DFT results

We ran HSE06 on Sr3Lu4O9 (R3) and found that its lattice parameter a is 5.868 Å and its c lattice constant is 24.80 Å. When the C2NY6(010) surface (C2/m) (3.5 Å slab) is calculated with BEEF-vdW, the density of states N(E) averaged over approximately EF ± 0.2 eV is 1.027 states/eV per atom. We ran r2SCAN on the As2CoO6(11-20) surface (P-31m) (9.6 Å slab) (remark: not the ground state) and found that its calculated energy band gap is 1.30 eV. We ran HSE06 on the point defect Bi_Sr in AlBaFO4Sr2 (I4/mcm) (1 out of 8) and found that its calculated largest spacing between adjacent energy levels near the Fermi level is 2.655 eV, its calculated energy gap between occupied and unoccupied states is 1.741 eV and its total spin magnetic moment of the cell is 1 μ_B. We ran r2SCAN on a neutral Nb vacancy (site 1 of 2) in Nb6C3N (R3) (40-atom cell, from the pure elements) and found that its formation energy E_f is 4.32 eV. When MoNbO4 (I-4m2) is calculated with PET-OMAD-S (machine-learned potential), the B0 is 201 GPa. When Al3Co5 (Cmmm) is calculated with PBEsol, the net spin moment is 0.46 μ_B/atom. We ran r²SCAN+SOC on the point defect Ca_i⁰ in CaCuSn (P31m) (27-site supercell) and found that its density of states N(E) averaged over approximately EF ± 0.4 eV is 0.415 states/eV per atom. When the NbTaTi(100) surface (I4mm) (8.2 Å slab) is calculated with r2SCAN, the surface energy σ is 2.13 J m-2. We ran TASK on a sheet of TeS2 (C2) (2 layers) and found that its E_vac − E_CBM is 3.31 eV. When the point defect Hf_Sc⁰ in Hf2Pt2Sc (P4/mbm) (30-atom supercell, referenced to the pure elements) is calculated with PBEsol, the formation energy E_f is 0.30 eV. We ran HSE06 on the point defect V_Sr⁰ in NbO6ScSr2 (C2/m) (30-atom supercell, referenced to the pure elements) (remark: doubtful: it includes the strain energy of another functional's geometry) and found that its formation energy E_f is 10.08 eV. When Cd4FeOTe3Se (P1) is calculated with r2SCAN, the density is 5.845 g/cm3, the average nearest-neighbor distance is 2.390 Å, the lattice parameter a is 6.158 Å, the unit-cell edge length b is 7.396 Å, the c lattice constant is 7.399 Å and the Se–neighbour distance averaged over the 4 closest atoms is 2.632 Å. When Si5Sn (P3m1) is calculated with LDA, the density of states N(E) averaged over approximately EF ± 0.4 eV is 0.111 states/eV per atom. We ran PBEsol on a neutral Ru vacancy (site 1 of 2) in Ru (R-3m) (36-atom cell) and found that its density of states N(E) averaged over approximately EF ± 0.4 eV is 0.880 states/eV per atom. When CoPTe (P21/c) is calculated with r2SCAN, the shortest interatomic contact is 2.238 Å. We ran PBEsol+DMFT on the Mg2NiO3(11-20) surface (P-3m1) (4.5 Å slab) and found that its maximum PM-phase persistent d-shell moment is 1.915 μ_B and its instantaneous d-shell moment (maximum over sites) is 1.939 μ_B. We ran r²SCAN+SOC on Mg5ZnGa4 (P4/mmm) (remark: doubtful: it includes the strain energy of another functional's geometry) and found that its formation enthalpy is -0.10 eV/atom. When the (11-20) surface of SrAl2Ge2O8 (P-3) (8.0 Å film) is calculated with r²SCAN+D3(BJ)-ATM, the ionization potential (IP) is 5.92 eV. We ran r2SCAN on the point defect In_Ga in AlCuGa4Te8 (P-42m) (1 out of 8) and found that its lattice parameter a is 5.992 Å, its c lattice constant is 12.06 Å, its average distance from the dopant site to its 4 nearest neighbors is 2.804 Å and its change in cell volume per atom is 1.461 %. We ran BEEF-vdW on Cu2GeO4 (Fddd) and found that its maximum local spin moment is 0.581 μ_B. When Cu2GeO4 (I41/amd) is measured, the ordered moment is 0.89 μB (for Cu, 2 K, neutron powder diffraction). We ran LDA on the point defect In_Zn (site 5 of 5) in CdS2Se4Zn5 (P1) (1 out of 10) (remark: doubtful: it includes the strain energy of another functional's geometry) and found that its substitution energy E_sub is 1.35 eV. We ran r²SCAN+SOC on the point defect Br_Se (site 2 of 2) in 4H(b)-Se2Ta (1 out of 32) (remark: doubtful: the cells may differ in a second way, such as a distortion that only some of them made, so their differences needn't come from the stated change) and found that its density of states N(E) averaged over approximately EF ± 0.4 eV is 0.461 states/eV per atom. We ran PBEsol+DMFT on the point defect P_C (site 1 of 6) in C3Hf2Mo2Si (P3m1) (dopant: P, 16.7%) and found that its maximum PM-phase persistent d-shell moment is 0.192 μ_B and its instantaneous d-shell moment (maximum over sites) is 1.754 μ_B. When the CaOSZn(11-20) surface (P63mc) (5.6 Å slab) is calculated with HSEsol, the calculated Eg (direct) is 3.739 eV. Experimentally, bulk CaOSZn (P63mc) has a band gap of 4.27 eV (powder, diffuse reflectance). We ran SCAN+rVV10 on the point defect As_Pd⁰ (12-fold site) in AsPd5Pt (P4/mmm) (28-atom supercell, referenced to the pure elements) (remark: doubtful: it includes the strain energy of another functional's geometry) and found that its formation energy E_f is -0.10 eV. When the point defect Nb_Mg in chalcopyrite As2MgSi (I-42d) (1 out of 16) is calculated with LDA (remark: doubtful: it includes the strain energy of another functional's geometry), the substitution energy E_sub is 3.23 eV. We ran r2SCAN on the point defect B_i⁰ in In2Rh (I4/mcm) (supercell size: 24 atoms, chemical potential limit: Rh-rich) and found that its formation energy E_f is 1.97 eV. We ran HISS on a neutral Zr interstitial in YZrP2 (R-3m) (28-atom cell) and found that its density of states N(E) averaged over approximately EF ± 0.4 eV is 0.298 states/eV per atom. We ran r²SCAN+SOC on the AuNbRh(110) surface (I4mm) (9.5 Å slab) and found that its density of states N(E) averaged over approximately EF ± 0.2 eV is 0.536 states/eV per atom. We ran HSE06 on the Mg2SeTe(110) surface (I-42d) (13.1 Å slab) and found that its calculated Eg (direct) is 3.405 eV. When a sheet of VCl3 (P-31m) (2 layers) is calculated with PBEsol, the density of states N(E) averaged over approximately EF ± 0.2 eV is 1.071 states/eV per atom, the spin polarization near EF is 100 % and the maximum local spin moment is 1.826 μ_B.